{"compound": "cubic Cu5Ti", "space_group": "#216", "method": "r²SCAN", "K_0 [GPa]": 158}
{"compound": "trigonal CuYS2", "space_group": "#156", "method": "r²SCAN", "G [GPa]": 37, "elastic modulus (E) [GPa]": 97}
{"compound": "Mn3MoN4", "space_group": "P-43m", "method": "r²SCAN", "energy gain of noncollinear order over the lowest collinear state [meV per magnetic atom]": 24.7, "non-collinear energy gain ΔE at fixed cell and atomic positions [meV per magnetic atom]": 24.5, "stabilisation energy of non-coplanar magnetic order with respect to the lowest-energy planar or collinear order [meV per magnetic atom]": 0.0, "stabilisation energy of the lowest-energy order found (collinear or non-collinear) with respect to the candidate's own magnetic order [meV per magnetic atom]": 37.1, "relative spin angle θ for the closest neighbors that are not collinear [degrees]": 135, "net moment per magnetic atom from an unconstrained noncollinear calculation [Bohr magnetons]": 0.00}
{"compound": "monoclinic CuLa3O5", "space_group": "#11", "method": "PET-MAD, harmonic, on a structure that the potential relaxed and DFT didn't", "lowest Γ-point optical phonon frequency from a machine-learned potential (negative if imaginary) [cm-1]": 41, "maximum phonon frequency at Γ from a machine-learned interatomic potential (no NAC) [cm-1]": 650, "lowest cell-doubling zone-boundary phonon frequency (MLIP, imaginary modes shown as negative) [cm-1]": 17, "most negative phonon frequency (MLIP, 0 if no imaginary modes) [cm-1]": 0, "highest phonon frequency from a machine-learned interatomic potential [cm-1]": 680, "average phonon frequency from a machine-learning interatomic potential [cm-1]": 258}
{"compound": "triclinic Cd6LiNa11Ge6S24", "space_group": "#1", "method": "r2SCAN+rVV10", "ΔH_f [eV per atom]": -0.93}
{"compound": "orthorhombic CrAlZnO4", "space_group": "#74", "system": "(013) face", "method": "r2SCAN+U", "remark": "may be polar", "specific surface energy [J/m^2]": 1.99}
{"compound": "rhombohedral Al5PdCu4O10", "space_group": "#166", "system": "u: 5.2, double counting: fixed, bands: pbesol, kelvin: 600", "method": "PBEsol+DMFT at 600 K with U = 5.2 eV and a fixed double counting", "minimum of the magnetic-ion character at the VBM and at the CBM (DMFT, 0 if gapless or if the gap is set by a wide band) [%]": 0.00}
{"compound": "BaSiBi2", "space_group": "P-1", "method": "r²SCAN", "density ρ [g cm⁻³]": 7.01, "energy above the convex hull of competing phases [meV/atom]": 66, "E_coh per atom [eV per atom]": 3.35, "DOS(E_F) [per eV per atom]": 0.20}
{"compound": "Ni2Fe3AlO8", "space_group": "Imma", "measured": "NiFe1.5Al0.5O4 (alloy, Fd-3m): saturation moment per atom = 0.071 μB (slowly cooled from 1400 C)", "method": "r2SCAN+U", "magnetic moment [μB per atom]": 0.00}
{"compound": "tetragonal TaThNaO5", "space_group": "#129", "method": "r2SCANh", "ΔH_f [eV per atom]": -3.29}
{"compound": "trigonal beryllium aluminate", "space_group": "#164", "measured": "BeAl2O4 (Pnma): formation enthalpy = -2301 kJ/mol (298 K, Kubaschewski's thermochemical tables)", "method": "r²SCAN", "ΔH_f [eV per atom]": -3.18}
{"compound": "Fe2PdS4", "space_group": "Cmmm", "method": "r2SCAN+rVV10", "ΔH_f [eV per atom]": -0.43}
{"compound": "hexagonal AuCaSb", "space_group": "#186", "method": "r2SCAN+rVV10", "K_0 [GPa]": 54}
{"compound": "triclinic MnCu5O4", "space_group": "#2", "method": "r2SCAN+U", "calculated band-gap energy [eV]": 0.15}
{"compound": "tetragonal Ti2SrH6", "space_group": "#109", "method": "r²SCAN", "volume per atom [Å³/atom]": 9.6}
{"compound": "triclinic MoHfO4", "space_group": "#2", "method": "r2SCAN+U", "remark": "the magnetic order is undecided", "magnetic moment [μB per atom]": 0.33}